Computed values

1. VMo4Ge3 (C2/c), neutral Mo-on-V antisite, 32-atom cell, from the pure elements: HSE06 (remark: doubtful: it includes the strain energy of another functional's geometry) defect formation enthalpy ΔHf 0.64 eV
2. Ga5AlN2As4 (#8): r²SCAN density of states within about 0.4 eV of the Fermi energy 0.025 states/eV per atom
3. ZrNbAl4 (F-43m), Hf substituting for Zr, 1 in 4: PBEsol density of states within about 0.4 eV of the Fermi energy 0.430 states/eV per atom
4. Pt2Ni (#141), (001) surface plane, d_slab = 17.1 Å: r²SCAN mean nearest-neighbor separation 2.655 Å, geometric slab thickness excluding atomic radii 15.43 Å, minimum distance between any two atoms 2.620 Å
5. ScAgV2O7 (C2), W substituting for V, 1 in 6: MS0 (remark: doubtful: it includes the strain energy of another functional's geometry) substitution energy E_sub 2.03 eV
6. Cd2HgS2Te (#119): GW (G0W0@HSE06) theoretical largest energy gap near the Fermi level 0.970 eV, theoretical energy separation between the highest filled and lowest empty states 0.970 eV
7. RaO (#194), (11-20) surface plane, d_slab = 7.8 Å: r2SCAN+SOC electron affinity χ 0.75 eV
8. orthorhombic SrHfO3 (#62): HSE12 theoretical largest energy gap near the Fermi level 6.379 eV, theoretical energy separation between the highest filled and lowest empty states 6.379 eV [lab value: SrHfO3 (Pnma): band gap = 6.1 eV (film, spectroscopic ellipsometry)]
9. CoPtPdNi (I-4m2), (100) surface, 5.6 Å film: PBEsol E_vac − EF 5.12 eV
10. Cu2In3 (P-3m1), neutral In vacancy (6-fold site), 30-atom cell: EV93 density of states within about 0.4 eV of the Fermi energy 0.347 states/eV per atom
11. V2GaC MAX phase, (11-20) surface plane, d_slab = 5.8 Å: PBEsol density of states within about 0.2 eV of the Fermi energy 0.612 states/eV per atom
12. Fe5Ir4 (#139): PBEsol (remark: not the ground state) transverse wave speed cT in a polycrystalline solid 3.108 km/s, Debye temperature derived from elastic moduli 445.5 K
13. ZrAuZn4 (P6/mmm), Ti substituting for Zr, 1 in 6: BEEF-vdW density of states within about 0.4 eV of the Fermi energy 0.430 states/eV per atom
14. AgZnInSe3 (Cm), Cd substituting for In, 1 in 6: r²SCAN theoretical largest energy gap near the Fermi level 0.501 eV, theoretical energy separation between the highest filled and lowest empty states 0.000 eV
15. LaOsGe3 (#107), (100) surface plane, d_slab = 8.8 Å: HSE06 (remark: doubtful) density of states within about 0.2 eV of the Fermi energy 0.354 states/eV per atom
16. YCo3Cu2 (#191): PBEsol density of states within about 0.4 eV of the Fermi energy 0.918 states/eV per atom, DOS spin polarization near EF -50.92 %, maximum atom-resolved spin moment 1.334 Bohr magnetons